Calculated properties

Al$_4$AsGaP$_4$ in Cm, #8 / PBEsol / static permittivity: 11
CaMg2Cu2 in C2/m / PBEsol / volume: 21 Å³ per atom
Al$_3$IrTi$_2$ in P6$_3$/mmc, #194, Co$_{\mathrm{Ir}}$, 1 in 6 / HSE06 / substitution energy: 1.7 eV
La$_2$Mn$_2$O$_3$Se$_2$ in I4/mmm, #139 / r2SCAN (remark: not the ground state) / largest spin moment on one atom: 4.211 μB [experimental value: ordered moment 4.147 μB (for Mn, 6 K, neutron powder diffraction)]
Ba2SrPbSe4 in P2/m, neutral Se vacancy (next to 3 Ba, 1 Pb and 2 Sr), 32-atom cell / HSE06 / computed widest gap near the Fermi level: 1.509 eV / computed gap between filled and empty levels: 0.969 eV
MnPt$_2$Se$_6$ in C2/m, #12, two-dimensional crystal, 2 layers / LDA / largest spin moment on one atom: 2.895 μB
Ru3CoNiAl5 in P4mm, (110) surface, 8.3 Å film / PBEsol / surface energy: 2.4 J/m²
CdMg$_2$Te$_4$Zn in Amm2, #38, neutral V$_{\mathrm{Te}}$ (next to 1 Cd, 2 Mg and 1 Zn), 48-atom cell, from the pure elements / HSE06 / defect formation energy: 3.2 eV
F$_6$GaIn$_2$Na in Fm$\bar{3}$m, #225, neutral Li$_{\mathrm{i}}$, 40-atom cell, from the pure elements / r²SCAN+SOC (remark: doubtful: this method may have relaxed the cell to another structure than the given one) / defect formation energy: 0.3 eV
AuPdSn$_4$ in P4/mmm, #123 / LDA / density of states within about 0.4 eV of the Fermi level: 0.448 states/eV per atom
Al$_7$As$_3$InP$_5$ in Cm, #8, neutral Cu$_{\mathrm{i}}$, 32-atom cell, from the pure elements / LDA (remark: doubtful: it includes the strain energy of another functional's geometry) / defect formation energy: 2.0 eV
AgCd$_4$CuGa$_2$Se$_8$ in Pm, #6 / r2SCAN / hole mass (harmonic mean over directions): 0.315 m_e / energy of mixing from AgCd2GaSe4 and CuCd2GaSe4 in the Pmn21 structure: 3.226 meV/atom
Co$_7$Ge$_6$Zr$_4$ in Im$\bar{3}$m, #229, Al$_{\mathrm{Co}}$ (6-fold site), 1 in 14 / PBEsol / substitution energy: 1.8 eV
Ga$_4$InP$_2$Sb$_3$ (11$\bar{2}$0) surface in R3m, #160, 4.2 Å film / HSE06 / ionization potential: 5.5 eV
PbSnTi$_4$ in Amm2, #38 / PBEsol / density of states within about 0.4 eV of the Fermi level: 0.966 states/eV per atom
CoSn4 in P4/nbm, (100) surface, 9.3 Å film / PBEsol / density of states within about 0.2 eV of the Fermi level: 0.713 states/eV per atom
AuBr$_5$La$_4$ in C2/m, #12 / HSEsol / density of states within about 0.2 eV of the Fermi level: 0.348 states/eV per atom
NiRe2O8 in P-3m1, neutral Re vacancy, 33-atom cell / PBEsol+DMFT / largest lasting moment of a d shell in the paramagnet: 1.831 μB / largest instantaneous moment of a d shell: 1.889 μB
lead dioxide (PbO$_2$) in Pnnm, #58, (100) surface plane, 12.5 Å film / HSEsol+SOC / electron affinity: 7.7 eV
CuPd$_2$Sc in I4/mmm, #139 / HSE06 / density of states within about 0.2 eV of the Fermi level: 0.254 states/eV per atom / mean Fermi velocity: 8.213 10⁵ m/s
K2TlCl3 in Immm / MACE-MPA-0 (machine-learned potential) / bulk modulus: 18 GPa
CuInPd$_6$ in P4/mmm, #123, Ag$_{\mathrm{Pd}}$ (next to 2 Cu, 2 In and 8 Pd), 1 in 24 / r2SCAN / substitution energy: 0.2 eV
Sc4Ag2ZnGa in R-3m, (11-20) surface, 7.1 Å film / HSE06 / work function: 3.9 eV
Cr2C in R-3m, (11-20) surface, 6.9 Å film / PBEsol / mean distance to the nearest neighbour: 1.899 Å / distance between the film's outermost nuclei: 5.682 Å / shortest distance between two atoms: 1.869 Å
AlCuGa$_4$O$_8$ in F$\bar{4}$3m, #216, neutral H$_{\mathrm{i}}$, 28-atom cell, from the pure elements / PBEsol (remark: doubtful: a missing or small moment may come from starting with too little spin, or none) / defect formation energy: 1.3 eV
IrLa$_2$Lu$_4$Te$_2$ in Amm2, #38 / optPBE-vdW / volume: 28 Å³ per atom
MnFe3PtNi3 in Imm2 / PBEsol / volume: 11 Å³ per atom
Bi$_2$O$_6$Sr in P$\bar{3}$1m, #162, Ru$_{\mathrm{Bi}}$, 12.5% Ru / rMS-RPBEl / net spin moment of the cell: 3.002 μB / largest spin moment on one atom: 1.851 μB
Bi$_2$Ga$_2$Sn (101) surface in I4/mmm, #139, 3.7 Å film / HISS (remark: doubtful) / density of states within about 0.2 eV of the Fermi level: 0.521 states/eV per atom
Al$_2$GaInS$_2$Se$_2$ in Cm, #8 / SCAN+rVV10 / computed band gap: 1.9 eV
Al$_5$Ni$_2$RhRu$_2$ (110) surface in P4mm, #99, 6.3 Å film / vdW-DF-C09 / density of states within about 0.2 eV of the Fermi level: 0.520 states/eV per atom
Fe13Ga9 in C2/m, neutral Fe vacancy (site 4 of 6), 44-atom cell / r2SCAN / mean outward shift of the defect site's first shell of neighbours: 0.009 Å / largest shift of a host atom: 0.446 Å